DFT results

MN12-SX gives alpha-CF4 (space group C2/c) (+0.5% biaxial strain in the (001) plane) a calculated energy gap of 11.80 eV.
Experimentally, unstrained ZnP2 (P43212) has a band gap of 2.1 eV (single crystal, indirect gap). HSE06 gives ZnP2 (space group R3m, #160) (in the HgP2 lattice) a calculated energy gap of 0.56 eV.
vdW-DF-cx+U gives La2Zn2Cu (space group C2/m, #12) a calculated energy gap of 0.00 eV.
When Tl2S (R-3) is measured, the band gap is 1.0 eV (approximate). HSE06 predicts that Tl2S (space group C2/m, #12) has a calculated energy gap of 0.73 eV.